{"compound": "NaFeN", "space_group": "P6₃mc", "system": "(101̄0) biaxial strain, ε = +1%", "method": "PET-OMat-S+D3(BJ) (machine-learned potential)", "volume per atom [Å3/atom]": 13}
{"compound": "Nb2CN", "space_group": "Imma", "system": "-0.5% uniaxial strain along [100]", "method": "GGA-PBE", "volume per atom [Å3/atom]": 11}
{"compound": "NaCl-type sodium bromide", "method": "DFT-LDA", "volume per atom [Å3/atom]": 24, "experiment": "volume = 26.65 Å³/atom (305 K, diffraction)"}
{"compound": "PdNi6AuIn4", "space_group": "Pmm2", "system": "-0.8% biaxial strain in the (001) plane", "method": "SevenNet-0 (machine-learned potential)", "volume per atom [Å3/atom]": 17}
{"compound": "Hf₂TiN₃", "space_group": "I4/mmm", "method": "PET-OMat-S (machine-learned potential)", "volume per atom [Å3/atom]": 11}
{"compound": "TaVS₅", "space_group": "I4mm", "method": "GGA-PBEsol", "volume per atom [Å3/atom]": 31}
{"compound": "Sn₄ZnSe₅", "space_group": "I4/mmm", "method": "r²SCAN", "volume per atom [Å3/atom]": 27}
{"compound": "CoPt₂Ni", "space_group": "Cmmm", "method": "PET-OMat-S (machine-learned potential)", "remark": "not the ground state", "volume per atom [Å3/atom]": 13}
{"compound": "bcc chromium", "method": "SevenNet-l3i5 (machine-learned potential)", "volume per atom [Å3/atom]": 12, "experiment": "volume = 11.99 Å³/atom (diffraction)"}
{"compound": "Ba2TiSnO6", "space_group": "P4mm", "method": "PET-OMAD-S (machine-learned potential)", "volume per atom [Å3/atom]": 13}
{"compound": "hexagonal close-packed tantalum", "method": "DFT-LDA", "volume per atom [Å3/atom]": 18, "experiment": "Ta (P-421m): volume = 18.41 Å³/atom (diffraction)"}
{"compound": "Pb₃Ge₇C₂", "space_group": "Cm", "method": "GGA-PBE", "volume per atom [Å3/atom]": 24}
{"compound": "Ag", "space_group": "R-3m", "system": "-1.5% uniaxial strain along [1-100]", "method": "SCC-DFTB (tight binding)", "volume per atom [Å3/atom]": 19, "experiment": "unstrained Ag (Fm-3m): volume = 16.87 Å³/atom (diffraction)"}
{"compound": "NbMoGe2Si2", "space_group": "Pm", "system": "+1.5% biaxial strain in the (001) plane", "method": "GGA-PBE", "volume per atom [Å3/atom]": 16}
{"compound": "magnesium zirconate", "space_group": "R3c", "method": "SevenNet-0+D3(BJ) (machine-learned potential)", "volume per atom [Å3/atom]": 12}
{"compound": "PdCu₂AuSn₂", "space_group": "I4mm", "method": "GGA-PBEsol", "volume per atom [Å3/atom]": 17}
{"compound": "Ge₂SbGaTe₅", "space_group": "P3m1", "system": "under an applied pressure of 1 GPa", "method": "rev-vdW-DF2", "volume per atom [Å3/atom]": 28}
{"compound": "HfVN₂", "space_group": "Pmmn", "method": "GGA-PBE", "volume per atom [Å3/atom]": 10}
{"compound": "SnSiO₄", "space_group": "Pmma", "system": "under an applied pressure of 4.5 GPa", "method": "rigid-ion Morse (force field)", "volume per atom [Å3/atom]": 21}
{"compound": "half-Heusler HfPtGe", "method": "GGA-PBE", "volume per atom [Å3/atom]": 20}
{"compound": "Ta3CN2", "space_group": "Amm2", "system": "-1.2% biaxial strain in the (001) plane", "method": "PET-OMat-S (machine-learned potential)", "volume per atom [Å3/atom]": 12}
{"compound": "Li₂LaIn", "space_group": "Fm3̄m", "method": "PET-OMat-S (machine-learned potential)", "volume per atom [Å3/atom]": 23}
{"compound": "Sn5C4Ge", "space_group": "Imm2", "method": "r²SCAN", "volume per atom [Å3/atom]": 18}
{"compound": "rock-salt ScN", "space_group": "Fm-3m", "system": "-3.6% uniaxial strain along [110]", "method": "RPBE", "volume per atom [Å3/atom]": 12, "experiment": "unstrained ScN (Fm-3m): volume = 10.94 Å³/atom (diffraction)"}